Simulation summary

With r²SCAN+rVV10, we obtain for a 2D slab of orthorhombic WTe2 (2 layers) a WF of 4.64 eV. As measured, WTe2 (Pmn21) has a work function of 4.9 eV ((001) face, laser ARPES). With HSE06@PBE, we obtain for the ordered Si0.5Ge0.5(0001) surface in P-6m2, No. 187 (19.4 Å film, hydrogen-capped) a calculated minimum direct energy gap of 1.287 eV. With LDA, we obtain for neutral Mg on the Zn site (MgZn) in ordered Mg0.5Zn0.5F2 in Cmmm, No. 65 (24-atom cell) a calculated largest gap near EF of 5.080 eV and a calculated gap between the highest occupied and lowest unoccupied levels of 5.080 eV. With PET-MAD-S 1.6 (machine-learned potential), we obtain for a substitutional Ta impurity at the Zr site (TaZr) in ZrCuSiAs in P4/nmm, No. 129 (1 in 8) a substitution energy of 1.57 eV. Calculations on Mg2Si in Fm-3m, No. 225 with BLYP yield a calculated minimum direct energy gap of 1.986 eV. In the lab, Mg2Si (Fm-3m) shows a smallest direct gap of 2.17 eV. With GGA-PBEsol, we obtain for CuSnO2 in P4mm, No. 99 (remark: doubtful) an electronic DOS in a window of about ±0.2 eV centered on the Fermi energy of 0.463 states/eV per atom and an average band velocity magnitude at EF of 3.119 10⁵ m/s. With GGA-PBEsol, we obtain for the BaPtSi3(100) surface in I4mm, No. 107 (8.8 Å film) (remark: doubtful) an electronic DOS in a window of about ±0.2 eV centered on the Fermi energy of 0.384 states/eV per atom. Calculations on Na2HCl in C2/m, No. 12 (under +0.5% of biaxial strain in the (10-10) plane ({211} on the underlying cubic axes)) with GGA-PBE yield a length of lattice vector a of 6.510 Å, a b of 3.794 Å and a unit-cell parameter c of 6.563 Å. Calculations on a neutral missing Sb atom (VSb) (site 2 of 7) in InGa4Al2Sb7 in P1, No. 1 (28-atom cell) with GGA-PBE yield an average outward displacement of the defect's nearest neighbors of -0.336 Å and a maximum atomic displacement in the host lattice of 0.931 Å. With PBEsol+D3(BJ), we obtain for neutral Ga on the Se site (GaSe) (site 1 of 3) in ordered GaSe0.75S0.25 in P3m1, No. 156 (32-atom cell, from the pure elements) (remark: doubtful: it includes the strain energy of another functional's geometry) a formation energy of 2.97 eV. Calculations on HfTiSiGeO8 in I-4m2 with MS2 (remark: doubtful: it includes the strain energy of another functional's geometry) yield a formation energy per atom of -2.87 eV atom⁻¹. Calculations on a substitutional Sb impurity at the Se site (SbSe) in SnGe2SeTe2 in P3m1, No. 156 (1 in 4) with PET-OMat-S (machine-learned potential) yield a substitution energy of 1.03 eV. With HSE06@PBE, we obtain for a neutral O interstitial (O_{i}) in zinc-blende ZnS in F-43m, No. 216 (32-atom cell) a calculated largest gap near EF of 3.199 eV and a calculated gap between the highest occupied and lowest unoccupied levels of 3.199 eV. Measurements on undoped ZnS (zincblende, F-43m) find a band gap of 3.8 eV (direct). With GGA-PBE, we obtain for In4SbAs3 in P-43m an average volume per atom of 31.6 Å^3/atom. Calculations on the (110) surface of NiSi2 in Fm-3m (13.5 Å film) with revPBE (remark: doubtful: it includes the strain energy of another functional's geometry) yield a surface formation energy of 1.05 J m⁻². Calculations on ordered PbS0.8Se0.2 in I4/mmm, No. 139 with LDA yield a minimum optical phonon frequency ω_min at the Γ point (imaginary modes negative) of 25.85 1/cm. With LDA, we obtain for the (010) surface of Ge2BiSbTe5 in Cm (9.1 Å film) (remark: doubtful: it includes the strain energy of another functional's geometry) a surface formation energy of 0.33 J m⁻². Calculations on the HfPdSi(010) surface in Pnma, No. 62 (5.8 Å film) with GGA-PBEsol yield a surface formation energy of 2.52 J m⁻². Calculations on a substitutional Ge impurity at the Sb site (GeSb) (site 4 of 4) in ordered InP0.2Sb0.8 in R3m, No. 160 (1 in 12) with r²SCAN (remark: doubtful) yield an electronic DOS in a window of about ±0.4 eV centered on the Fermi energy of 0.130 states/eV per atom. With WC, we obtain for a film with its surfaces parallel to the (001) planes of LaSe (about 9 Å thick, with Sc for the outermost La) a WF of 3.49 eV. With rev-vdW-DF2, we obtain for MoO2Br2 in Cc, No. 9 a calculated band gap Eg of 1.07 eV. With GGA-PBE, we obtain for the InGaAl2P4(11-20) surface in P3m1, No. 156 (5.9 Å film) an ionization energy of 5.56 eV. Calculations on the CuPt-ordered InAs0.5Sb0.5(11-20) surface (9.1 Å film) with GGA-PBE yield an average nearest-neighbour interatomic distance of 2.715 Å, a distance between the top and bottom atomic planes of the slab of 7.767 Å and a minimum interatomic distance of 2.659 Å. With r²SCAN, we obtain for GaSb (remark: doubtful: so small a gap may close between the k-points) a calculated band gap Eg of 0.10 eV. Experimentally, GaSb (F-43m) has a band gap of 0.67 eV (direct).